Calculated properties

Na2SnSe3 in Imm2
functional: r²SCAN+rVV10
calculated lowest direct bandgap: 1.09 eV

TlAs2O6 in No. 162
functional: DFT (r2SCAN)
calculated E_gap: 1.52 eV

LiCd2AlS4 in No. 121
functional: HSEsol
net spin moment: 0.00 μB per atom

Cs2NaPbCl6 in No. 225
functional: r²SCAN+rVV10
average volume per atom: 30.8 A^3/atom

AgFeS2 in P-4m2
functional: DFT (r2SCAN)
average volume per atom: 20.8 A^3/atom
experimental value: AgFeS2 (I-42d): volume = 20.04 Å³/atom (diffraction)

CsAuOF2 in P21/m
functional: hybrid DFT (HSE06)
calculated E_gap: 2.85 eV

Sc4GaAs in I422
functional: DFT (r2SCAN)
formation energy: -0.71 eV atom⁻¹

Sr2FeRuO6 in No. 139
functional: DFT (r2SCAN)
net spin moment: 0.00 μB per atom

NaYSi2O4(OH)4 in No. 5
functional: r²SCAN+rVV10
net spin moment: 0.00 μB per atom

HgSc2Se4 in No. 227
functional: a learned potential, quasi-harmonic to first order, on a structure that the potential relaxed and DFT didn't
MLIP-predicted CLTE at room temperature, averaged over the three axes: 6.9 ppm/K
linear thermal expansivity α averaged over 300–1000 K with a machine-learned force field: 7.3 ppm/K
Grüneisen parameter γ at room temperature (MLIP): 0.92
MLIP-predicted isochoric thermal pressure coefficient at room temperature: 1.44 MPa/K
linear thermal expansion coefficient along the a axis at room temperature from a machine-learning potential: 6.9 ppm/K
linear thermal expansivity parallel to b at room temperature (machine-learned force field): 6.9 ppm/K

CeRuP in No. 109
functional: DFT (r2SCAN)
net spin moment: 0.00 μB per atom

Cu2SnS3 in P1
functional: r²SCAN+rVV10
formation energy: -0.42 eV atom⁻¹
experimental value: Cu2SnS3 (phase not stated): formation enthalpy = -263.79 kJ/mol (298 K, from measured reaction enthalpy plus reference data)